First-principles data

HgCe in #221 by HSE -> magnetic moment 0.73 μB/atom
Mn2V in #12 by GGA-PBEsol -> magnetic moment 0.06 μB/atom
PbMnAg2Se4 in #121 by HSE -> magnetic moment 0.62 μB/atom
Fe5Zr in #216 by HSE -> magnetic moment 2.04 μB/atom
AlMn2LaMg in #119 by HSE (remark: doubtful: it relaxed to a cell whose proportions differ from the given one's by over 8%) -> magnetic moment 1.77 μB/atom
CuCrTe4 in #10, constrained to the CrAuTe4 lattice by HSE -> magnetic moment 0.51 μB/atom
AuIrFe2 in #12 by MS-B86bl -> magnetic moment 1.73 μB/atom
Ru2CoPtNi2Al6 in I4mm by HSE -> magnetic moment 0.06 μB/atom
FrMnBr3 in P63/mmc by HSE (remark: not the ground state) -> magnetic moment 1.00 μB/atom
ZnPtCoZr in #216, constrained to the ZrCoNiZn lattice by HSE -> magnetic moment 0.25 μB/atom
PdCo2Fe3 in #10 by GGA-PBEsol -> magnetic moment 1.98 μB/atom
FePt (iron platinum) in #70 by GGA-PBEsol -> magnetic moment 1.61 μB/atom [experiment: FePt (L1_0, P4/mmm): saturation moment per atom = 1.7 μB (approximate value, magnetometry)]
IrBaAsO6 in #149 by HSE -> magnetic moment 0.22 μB/atom
CrGe (chromium monogermanide) in #198 by r²SCAN -> magnetic moment 0.97 μB/atom
CrTiSi3C5 in #156 by PBEsol+SOC -> magnetic moment 0.20 μB/atom
NiCoIr10 in #139 by r²SCAN -> magnetic moment 0.27 μB/atom
MoNi2 in Fd-3m, on the lattice of NbNi2 by HSEsol -> magnetic moment 0.82 μB/atom
CoIrLaO6 in #149 by HSE -> magnetic moment 0.33 μB/atom
VGaCo2 in P4/mmm by r2SCAN+SOC -> magnetic moment 0.50 μB/atom [experiment: VGaCo2 (L2_1 cubic full Heusler, Fm-3m): saturation moment per atom = 0.4825 μB (0 K, vibrating sample magnetometry)]
FeAl in Pm-3m by HSE -> magnetic moment 1.27 μB/atom
MnPtCaSi2 in #119 by GGA-PBEsol -> magnetic moment 0.26 μB/atom
SnRh2Cr in #139, -1% uniaxial strain parallel to [110] by TM -> magnetic moment 0.00 μB/atom
GaFe3Si2 in #191, biaxially strained by +1.6% in the (0001) plane, cell otherwise fixed by HSE03 -> magnetic moment 0.00 μB/atom
CuHg2As2O8 in P-1 by GGA-PBEsol -> magnetic moment 0.08 μB/atom
NbCoNiSi2 in F222 by r²SCAN -> magnetic moment 0.21 μB/atom
Cu3Co4Ge2 in P-3m1 by r2SCAN+rVV10 -> magnetic moment 0.46 μB/atom
tetragonal SRO in #140, under biaxial strain of +0.5% in the (110) plane by LDA -> magnetic moment 0.27 μB/atom [experiment: unstrained SrRuO3 (orthorhombic perovskite, Pnma): saturation moment per atom = 0.32 μB (single crystal, magnetization)]
MoZrSi6 in #123 by GGA-PBEsol -> magnetic moment 0.03 μB/atom
FeRh3Al2 in P4/mmm by HSE -> magnetic moment 0.75 μB/atom
SnNi8Ge in #12, constrained to the Pd8SnGe lattice by HSE03 -> magnetic moment 0.74 μB/atom
Ni2PtCoFe2 in #99, under biaxial strain of -2.4% in the (110) plane by r²SCAN -> magnetic moment 1.60 μB/atom
Cu2Ni3Co in #156 by GGA-PBEsol -> magnetic moment 0.53 μB/atom